First-principles data

| Formula | Space group | Functional | V/N [Å3/atom] | measured |
|---|---|---|---|---|
| Pu2ZnGa3 | P6/mmm, #191 | r²SCAN | 20.3 | - |
| Er2O2(CN2) | P-3m1, #164 | optB86b-vdW | 13.5 | - |
| Ba3SrNb2O9 | P63/m, #176 | HSE | 16.5 | volume = 16.36 Å³/atom (diffraction) |
| SrCaZn3 | Cmcm, #63 | r2SCAN+rVV10 | 25.3 | - |
| Y3CuSnSe7 | P63, #173 | r2SCAN+rVV10 | 24.0 | - |
| Na3Ba2Si2 | Cmmm, #65 | r²SCAN | 36.2 | - |
| Ba2InO4 | I4/mmm, #139 | r2SCAN+rVV10 | 16.7 | - |
| anticotunnite Na2S | - | rev-vdW-DF2 | 21.2 | Na2S (Fm-3m): volume = 23.39 Å³/atom (diffraction) |
| Lu3Ru2Ge3 | Cmcm, #63 | r²SCAN | 18.9 | - |
| K2AuBi | Cmcm | rev-vdW-DF2 | 34.8 | - |
| Ag3SiS4 | I-42m, #121 | r²SCAN | 21.7 | - |
| Si3As4 | P-43m, #215 | r2SCANh | 21.5 | - |
| Tl2ZnSnS4 | I-42m, #121 | r2SCAN+rVV10 | 24.3 | - |
| α-Li4Zn(PO4)2 | - | r2SCAN+U | 10.8 | - |
| Sc4GeTe3 | I4/mmm, #139 | r²SCAN | 24.5 | - |
| Ca3InO | Pm-3m, #221 | r²SCAN | 23.0 | - |
| Y2PbTe | I41/amd, #141 | r2SCAN+rVV10 | 30.0 | - |
| La7In3N2 | Cmmm, #65 | r2SCAN+rVV10 | 27.2 | - |
| La2NiTiO6 | P21/m, #11 | r2SCAN+U | 12.2 | - |
| PaSc3Pd12 | P4/mmm, #123 | r²SCAN | 16.1 | - |
| CdZnSb2 | P212121 | r²SCAN | 26.9 | - |
| Li2CdI4 | I-42m, #121 | r2SCAN+rVV10 | 35.7 | - |
| BiO2 | C2/c | r2SCANh | 14.2 | volume = 13.98 Å³/atom (diffraction) |
| Tl2TiF6 | P-3m1 | r²SCAN | 16.1 | - |
| ordered Hg0.25Cd0.75S | Pmn21, #31 | HSE | 25.6 | - |
| Co3Si | P63/mmc, #194 | r²SCAN | 10.6 | - |
| LiEr6S8 | Fm-3m, #225 | r2SCAN+rVV10 | 21.0 | - |
| Gd4Te7 | Pban, #50 | r²SCAN | 30.8 | - |
| CaCu4As2 | R-3m, #166 | r²SCAN | 15.8 | - |
| Pd4Ag3 | R-3m, #166 | r²SCAN | 15.8 | - |
| Lu3Au3Bi4 | I-43d, #220 | HSE | 25.1 | - |
| BaAu2S2 | I41/amd, #141 | HSEsol | 26.2 | volume = 26.10 Å³/atom (293 K, diffraction) |